DFT results

## ScZrS [P4/nmm], indium at the scandium position, 1 out of 8
GGA-PBEsol results
substitution energy: 2.27 eV

## Ag4ZnIn2 [C2/m]
SG4 results
volume: 18.6 Å³/atom

## InAuZrTe3(010) surface [P2_1/m], 6.1 Å slab
HSE results
calculated band gap: 0.00 eV

## NiZnGa [P4_2/mmc], neutral nickel on the gallium site, 24-site supercell
r²SCAN results
mean outward shift of the defect site's first shell of neighbours: -0.123 Å
largest shift of a host atom: 0.370 Å

## gallium phosphide (GaP) [R-3m]
r²SCAN results
formation energy: -0.37 eV/atom
expt.: GaP (F-43m): formation enthalpy = -103.2 kJ/mol (298 K, tin solution calorimetry)

## TiTaIr2 [P4/mmm], niobium at the tantalum position, 1 out of 8
r²SCAN results
lattice constant a: 2.920 Å
lattice constant c: 7.191 Å
mean distance from the doped site to its 12 nearest neighbours: 2.877 Å
change in volume per atom: 0.029 %

## InGa2AsSb2 [Cm], (010) surface, 6.5 Å film
HSEsol results
electron affinity: 4.42 eV

## Ag2Cr2SnS6(010) surface [C2/m], 10.7 Å slab
PBEsol+DMFT results
calculated band gap: 0.82 eV

## Ca7Pd2Au2(010) surface [Imm2], 15.2 Å slab
r²SCAN results
density of states within about 0.2 eV of the Fermi level: 0.546 states/eV per atom

## V3Ag2SbS6 [P31m], chlorine at the sulfur position (3-fold site), 1 out of 18
LDA results
remark: doubtful: it includes the strain energy of another functional's geometry
substitution energy: 0.00 eV

## Ag2SiSeTe2(010) surface [Cmc2_1], 7.4 Å slab
MACE-MPA-0 (machine-learned potential) results
surface energy: 0.13 J/m2

## LaPd4In2, thin film exposing the (101) face, thickness ≈ 9 Å, indices referred to the ordered cell, Ga substituted for the outermost In
HSE results
calculated band gap: 0.00 eV

## ordered Pb2CdO2Br1.5Cl0.5 [P1]
LDA results
remark: doubtful: it includes the strain energy of another functional's geometry
formation energy: -1.28 eV/atom

## chalcopyrite CdSiAs2 [I-42d], Ni substituting for Si, 1 in 10
LDA results
substitution energy: 1.52 eV

## CoNiCr4S8 [I-4m2], neutral nickel on the sulfur site (next to 1 Co and 3 Cr), 28-site supercell
GGA-PBEsol results
remark: doubtful
mean outward shift of the defect site's first shell of neighbours: 0.126 Å
largest shift of a host atom: 0.403 Å

## YHf2N3 [P-3m1]
PET-OMAD-S (machine-learned potential) results
formation energy: -1.97 eV/atom

## Au4LiPd2 [Immm]
HSE results
volume: 16.2 Å³/atom

## magnesium sesquicarbide (Mg2C3) [C2/m], germanium at the carbon position (5-fold site), 1 out of 24
mBEEF results
remark: doubtful: it includes the strain energy of another functional's geometry
substitution energy: 2.55 eV

## bismuth sulfide (Bi2S3) [P-1], magnesium at the bismuth position (site 2 of 3), 1 out of 12
r²SCAN results
calculated widest gap near the Fermi level: 1.158 eV
calculated gap between filled and empty levels: 0.000 eV
expt.: undoped Bi2S3 (phase not stated): band gap = 1.3 eV (direct, approximate)

## Cs2AgGaCl6(110) surface [Fm-3m], 10.8 Å slab
HSE results
ionization energy: 7.32 eV

## yttrium disilicide (YSi2) [P6/mmm], ruthenium at the silicon position, 1 out of 16
vdW-DF2 results
remark: doubtful: it includes the strain energy of another functional's geometry
substitution energy: -2.45 eV

## ordered Sc2CuGa0.5Al0.5 [R-3m], lead at the aluminum position, 1 out of 4
PET-OMat-S (machine-learned potential) results
substitution energy: 0.21 eV

## YRu2CP [C2/c], lanthanum at the yttrium position, 1 out of 6
HSE results
substitution energy: 0.49 eV

## ordered PdTe1.5Se0.5 [P2_1], neutral palladium vacancy defect (next to 2 Se and 4 Te), 24-site supercell
r²SCAN+rVV10 results
mean outward shift of the defect site's first shell of neighbours: 0.034 Å
largest shift of a host atom: 0.145 Å